Na2NiFeF7 (Imma)
functional: GAM
remark: not the ground state
largest spin moment on one atom: 4.185 μB
measured: ordered moment 4.93 μB (for Fe, 4.2 K, neutron powder diffraction)

BeCu2SnTe4 (I-4)
functional: GW (G0W0@r2SCAN)
calculated widest gap near the Fermi level: 0.457 eV
calculated gap between filled and empty levels: 0.457 eV

Pt2NiCu5 (R3m), (11-20) surface, 6.6 Å film
functional: optB88-vdW
remark: doubtful: it includes the strain energy of another functional's geometry
surface energy: 2.13 J/m2

Ti3Ni (Cmcm), (001) surface, 8.2 Å film
functional: HSE12s
work function: 3.83 eV